CsCl-type CsBr in Pm-3m by GGA-PBE => volume 42.4 Å³ per atom
orthorhombic InSb in Immm, -0.5% biaxial strain in the (100) plane by GGA-PBE => volume 28.3 Å³ per atom [experimental value: unstrained InSb (F-43m): volume = 33.85 Å³/atom (diffraction)]
hexagonal Gd₂O₃ in P3̄m1, +1% biaxial strain in the (0001) plane by rigid-ion Morse (force field) => strain energy per atom 1.723 meV/atom, average in-plane normal stress (+ tensile, − compressive) 1.842 GPa
anti-Ruddlesden-Popper Sr₄P₂O in I4/mmm by GGA-PBE => compression modulus 50 GPa